Simulation summary

With evGW@r2SCAN, we obtain for Li₃AsSe₃S (Cm, No. 8) (using the Li₃SbSe₃S cell parameters) a computed band gap of 3.71 eV.
Calculations on PbNb₂O₆ (lead metaniobate) (C2/m, No. 12) with AM05 yield an E_form of -2.41 eV/atom.
With PET-MAD-S 1.6 (machine-learned potential), we obtain for Cs₃KAu₄ (Pm-3m, No. 221) an E_form of -0.25 eV/atom.
With SevenNet-0 (machine-learned potential), we obtain for In₂Ga₂AsP₃ (R3m, No. 160) a volume of 24.4 Å^3/atom.
With PET-OMat-S+D3(BJ) (machine-learned potential), we obtain for Cs₂TeCl₄Br₂ (I4/mmm, No. 139) a bulk modulus K of 12 GPa.
Calculations on Be₂CdHgTe₄ (I-4, No. 82) with DFT-PBEsol yield a c13 of 38.99 GPa, a c33 of 66.82 GPa, a c44 of 31.08 GPa, an isotropic Poisson ratio (VRH) of 0.292, a speed of sound (longitudinal, polycrystalline) of 3.591 km/s and a vt (polycrystal) of 1.946 km/s.
With DFT-PBEsol, we obtain for Cr₂SiMoC₄ (P3m1, No. 156) an E_form of 0.39 eV/atom.
With TASK, we obtain for Nb₄Cu₃ (P6/mmm, No. 191) a computed band gap of 0.00 eV.
With DFT-r2SCAN, we obtain for RbYSTe (R3m, No. 160) (using the CsYSTe cell parameters) a softest optical mode frequency at q = 0 (negative if unstable) of 54.96 cm^-1, a ⟨ε∞⟩ of 5.138, a static refractive index n(0) averaged over directions of 2.267 and a birefringence (ne − no) of -0.319.
With DFT-r2SCAN, we obtain for MgLiN (P4₂/mmc, No. 131) an E_form of -0.65 eV/atom.
Calculations on Mg2RuIn (P63/mmc) with vdW-DF2 yield a density of electronic states g(E) within roughly 0.2 eV on either side of the Fermi level of 0.567 states/eV per atom.
Experimentally, MgO2 (Pa-3) has an optical gap of 4.41 eV (nanostructure, UV-Vis absorption). Calculations on pyrite-type magnesium peroxide (ε_biax = -1.5% in the (001) plane, all other strains zero) with DFT-HSE06 yield a computed band gap of 6.44 eV.
Calculations on ZrPd₂Au (I4/mmm, No. 139) (at 20 GPa) with DFT-r2SCAN yield a lattice parameter a of 3.942 angstrom, a c-axis length of 7.865 angstrom, a mass per unit volume of 13.61 g/cc, a mean distance to the closest neighbouring atom of 2.784 angstrom, a distance from palladium to the closest atom in its first coordination shell of 2.784 angstrom and a longest Pd–neighbour distance in the first coordination sphere of 2.788 angstrom.
With HISS+SOC, we obtain for Ca₃As₂P (P-62m, No. 189) a volume of 25.6 Å^3/atom.
Calculations on BaTiN₂ (I-42d, No. 122) with DFT-HSE06 yield a computed direct gap Eg,dir of 2.793 eV.
With r2SCAN+rVV10, we obtain for Ti₃S₄Se₂ (Cm, No. 8) an average distance from the Ti site to its 6 nearest neighbors of 2.463 angstrom.